Calculated properties

Crystal  Symmetry  System  Method  Remark  Result  experimental value
TlYTe2  R3m, rhombohedral  -  GGA-PBEsol  -  frequency of the lowest Γ-point optical mode (negative values denote imaginary frequencies) 47.34 cm^-1; ⟨ε_∞⟩ 11.00; polarization-averaged long-wavelength refractive index 3.317  -
CaInSiH  P3m1, trigonal  same cell size and shape as CaInGeH  HSE  -  calculated band-gap energy 0.85 eV  -
ordered Cs0.2Rb0.8I0.2Cl0.8  Imm2, orthorhombic  -  HSE  -  E_f -1.99 eV/atom  -
MoSi2  P4/mmm  on the lattice of MoAl2  r²SCAN+SOC  -  DOS within ~0.2 eV of E_F 0.585 states/eV per atom  -
LuScAu2O6  P2/m, monoclinic  -  HSE  -  calculated minimum direct band gap 2.122 eV  -
famatinite (Cu3SbS4)  -  +2.4% biaxial strain parallel to (100)  optB88-vdW  -  DOS within ~0.2 eV of E_F 0.388 states/eV per atom; ΔE vs. the undeformed cell 5.018 meV/atom; direction-averaged in-plane stress σ_ip (positive for tension) 1.534 GPa  -
AgSO4  P-1, triclinic  (010) plane strained biaxially by +3%, remaining dimensions unchanged  GGA-PBEsol  -  frequency of the lowest Γ-point optical mode (negative values denote imaginary frequencies) 61.94 cm^-1  -
Mg3MoP4  Pmn21  -  GGA-PBEsol  doubtful  directional harmonic mean hole mass ⟨1/m_h*⟩⁻¹ 0.750 m_0  -
ordered Hf0.5Ti0.5Se2  P2/m, monoclinic  pressurized to 2 GPa  vdW-DF2  -  mean atomic volume 24.9 Å³/atom  -
CuMn2As2O8  P-1, triclinic  same cell size and shape as CuZn2As2O8  LDA+U  doubtful  total magnetic moment per atom 0.69 μB/atom  -
ordered BaYAs0.5P0.5  Imma, orthorhombic  same cell size and shape as Ba2Sc2AsP  r²SCAN  -  DOS within ~0.4 eV of E_F 0.805 states/eV per atom  -
TaPdS2  P-6m2, hexagonal  -  AM05  -  mean atomic volume 17.2 Å³/atom  -
BaSbAsO6  P312, trigonal  -  GGA-PBEsol  -  mean atomic volume 14.6 Å³/atom  -
ordered AlP0.25As0.75  Pmm2, orthorhombic  uniaxial strain ∥ [001]: -4.5%  r²SCAN  -  ΔE vs. the undeformed cell 11.24 meV/atom; uniaxial normal stress (compression negative) -3.384 GPa  -
SrAl2C2  P-3m1, trigonal  -1% biaxial strain parallel to (0001)  r²SCAN  -  calculated minimum direct band gap 1.628 eV  -
FeGaGe  F-43m, cubic  -  HSE  -  DOS within ~0.2 eV of E_F 0.702 states/eV per atom; mean magnitude of the group velocity on the Fermi surface 5.436 10⁵ m/s  -
ZnTiN2  P3m1, trigonal  -  GLLB-SC  -  calculated minimum direct band gap 2.557 eV  -
CuNiSn4  P4/mmm  -  AM05  -  E_f -0.12 eV/atom  -
Fe6BSi2  P-62m, hexagonal  -  r²SCAN  -  total magnetic moment per atom 1.49 μB/atom  -
W4Nb3  R3m, rhombohedral  -  r²SCAN+D3(BJ)-ATM+SOC  -  mean atomic volume 16.5 Å³/atom  -
AgIn5Se8  P-42m, tetragonal  -  GGA-PBEsol  -  mean atomic volume 27.8 Å³/atom  volume 27.86 Å³/atom (diffraction)
Ga5Al2P3Sb4  R3m, rhombohedral  pressurized to 3 GPa  r²SCAN  -  mean atomic volume 24.1 Å³/atom  -
YRuIr  Imma  -1.5% biaxial strain in the (001) plane  DFT-LDA  -  calculated band-gap energy 0.00 eV  -
Tl2SeI4  I4/mmm, tetragonal  -  r²SCAN  -  unit-cell edge length a 8.123 Å; cell length c 8.997 Å; density 5.569 g/cm3; mean NN distance 3.057 Å  -